{"formula": "Cd3SeTe2", "sg": "P3m1", "xc": "PBE0@PBE", "calculated maximum bandgap in the neighbourhood of the Fermi energy [eV]": 1.604, "calculated HOMO-LUMO gap [eV]": 1.604}
{"formula": "MoSSe", "case": "Cl_Se center in a sheet, x_Cl = 25%", "xc": "DFT-LDA", "calculated maximum bandgap in the neighbourhood of the Fermi energy [eV]": 1.280, "calculated HOMO-LUMO gap [eV]": 0.000}
{"formula": "2H-WSe2", "sg": "P6_3/mmc", "case": "S_Se center, 1 out of 16", "xc": "HSEsol", "calculated maximum bandgap in the neighbourhood of the Fermi energy [eV]": 1.377, "calculated HOMO-LUMO gap [eV]": 1.377, "measured": "undoped WSe2 (P63/mmc): band gap 1.2 eV (indirect)"}
{"formula": "Sn4S5Se3", "sg": "R3m", "xc": "revPBE+D3(BJ)", "calculated maximum bandgap in the neighbourhood of the Fermi energy [eV]": 0.569, "calculated HOMO-LUMO gap [eV]": 0.569, "measured": "SnS1.25Se0.75 (alloy, P-3m1): optical gap 1.71 eV (300 K, piezoreflectance)"}
{"formula": "TiVP4O14", "sg": "P1", "xc": "PBE0", "remark": "doubtful", "calculated maximum bandgap in the neighbourhood of the Fermi energy [eV]": 3.696}
{"formula": "tetragonal scheelite BiVO4", "case": "neutral Va_Bi center, 24 atoms/cell", "xc": "r2SCAN meta-GGA", "calculated maximum bandgap in the neighbourhood of the Fermi energy [eV]": 1.478, "calculated HOMO-LUMO gap [eV]": 0.532}
{"formula": "WSeS", "sg": "P-3m1", "case": "neutral Se vacancy (site 2 of 2), 36-atom cell", "xc": "MS2", "calculated maximum bandgap in the neighbourhood of the Fermi energy [eV]": 0.871, "calculated HOMO-LUMO gap [eV]": 0.871, "measured": "WSeS (P3m1): optical gap 1.89 eV (film, 1 layer, 4 K, reflectance contrast and photoluminescence)"}
{"formula": "As2Se3", "case": "sheet", "xc": "HSEsol", "calculated maximum bandgap in the neighbourhood of the Fermi energy [eV]": 2.123, "calculated HOMO-LUMO gap [eV]": 2.123}
{"formula": "Sc2O3", "sg": "C2/m", "case": "N_O center (4-fold site), 1 out of 18", "xc": "DFT-LDA", "calculated maximum bandgap in the neighbourhood of the Fermi energy [eV]": 2.529, "calculated HOMO-LUMO gap [eV]": 0.242, "measured": "undoped Sc2O3 (bixbyite, Ia-3): band gap 6.3 eV"}
{"formula": "calcite-type FeBO3", "sg": "R-3c", "case": "Zn_Fe center, 1 out of 8", "xc": "HSE06 hybrid DFT", "calculated maximum bandgap in the neighbourhood of the Fermi energy [eV]": 2.942, "calculated HOMO-LUMO gap [eV]": 0.000, "total spin moment ms of the cell [Bohr magnetons]": 4, "highest spin moment of any atom [Bohr magnetons]": 4.255}
{"formula": "SnSSe", "sg": "P3m1", "xc": "vdW-DF", "calculated maximum bandgap in the neighbourhood of the Fermi energy [eV]": 0.472, "calculated HOMO-LUMO gap [eV]": 0.472, "measured": "SnSSe (alloy, P-3m1): band gap 1.59 eV (nanostructure, diffuse reflectance)"}
{"formula": "rutile GeO2", "case": "neutral v_Ge center, 24 atoms/cell", "xc": "DFT-LDA", "remark": "doubtful: the moment doesn't fit the electron count, so bands are partly filled on this k-mesh", "calculated maximum bandgap in the neighbourhood of the Fermi energy [eV]": 1.952, "calculated HOMO-LUMO gap [eV]": 0.000, "measured": "undoped GeO2 (rutile, P42/mnm): band gap 4.68 eV (10 K, optical absorption)"}
{"formula": "ScBi2AlO6", "sg": "R3", "xc": "HSE06 hybrid DFT", "calculated maximum bandgap in the neighbourhood of the Fermi energy [eV]": 4.127, "calculated HOMO-LUMO gap [eV]": 4.127}
{"formula": "ZnAl2O4 spinel", "sg": "Fd-3m", "xc": "mBJ", "calculated maximum bandgap in the neighbourhood of the Fermi energy [eV]": 6.017, "calculated HOMO-LUMO gap [eV]": 6.017}
{"formula": "Y2TaNbO8", "sg": "C2", "xc": "HSE06@PBE", "calculated maximum bandgap in the neighbourhood of the Fermi energy [eV]": 5.641, "calculated HOMO-LUMO gap [eV]": 5.641}
{"formula": "Cd2SeTe", "sg": "R3m", "case": "neutral Te_Cd center (next to 3 Se and 1 Te), 28 atoms/cell", "xc": "DFT (PBEsol)", "calculated maximum bandgap in the neighbourhood of the Fermi energy [eV]": 0.483, "calculated HOMO-LUMO gap [eV]": 0.483}
{"formula": "MoTe2", "case": "Se_Te center in a sheet, 1 out of 24", "xc": "HSE06@PBE", "calculated maximum bandgap in the neighbourhood of the Fermi energy [eV]": 1.710, "calculated HOMO-LUMO gap [eV]": 1.710}
{"formula": "Mg2Zn3O5", "sg": "Imm2", "case": "neutral O interstitial, 30-atom cell", "xc": "HSE06@PBE", "calculated maximum bandgap in the neighbourhood of the Fermi energy [eV]": 3.414, "calculated HOMO-LUMO gap [eV]": 3.414, "measured": "Zn0.6Mg0.4O (alloy, wurtzite, P63mc): optical gap 4.35 eV (film, 298 K, approximate, excitonic absorption edge, barrier layers, optical transmittance)"}
{"formula": "CoTiO3", "sg": "R-3", "xc": "HSE06 hybrid DFT", "remark": "doubtful", "calculated maximum bandgap in the neighbourhood of the Fermi energy [eV]": 3.286, "measured": "band gap 2.25 eV"}
{"formula": "CdZn2S3", "sg": "I-4m2", "case": "neutral S vacancy (next to 4 Zn), 30-atom cell", "xc": "DFT (PBE)", "calculated maximum bandgap in the neighbourhood of the Fermi energy [eV]": 2.001, "calculated HOMO-LUMO gap [eV]": 2.001}
{"formula": "LiGaSiO4", "sg": "C2/m", "xc": "mBJ", "calculated maximum bandgap in the neighbourhood of the Fermi energy [eV]": 5.803, "calculated HOMO-LUMO gap [eV]": 5.803}
{"formula": "SnSi7", "sg": "P-43m", "case": "Bi_Si center (next to 3 Si and 1 Sn), 1 out of 28", "xc": "BLYP", "calculated maximum bandgap in the neighbourhood of the Fermi energy [eV]": 0.353, "calculated HOMO-LUMO gap [eV]": 0.000}
{"formula": "MgCdTe2", "sg": "P3m1", "case": "neutral Mg_i center, 36 atoms/cell", "xc": "DFT (PBE)", "calculated maximum bandgap in the neighbourhood of the Fermi energy [eV]": 0.749, "calculated HOMO-LUMO gap [eV]": 0.472}
{"formula": "HfSi3O8", "sg": "P2", "case": "neutral v_Si center (site 3 of 3), 24 atoms/cell", "xc": "HSE06 hybrid DFT", "calculated maximum bandgap in the neighbourhood of the Fermi energy [eV]": 4.282, "calculated HOMO-LUMO gap [eV]": 0.389, "total spin moment ms of the cell [Bohr magnetons]": 4, "highest spin moment of any atom [Bohr magnetons]": 0.553}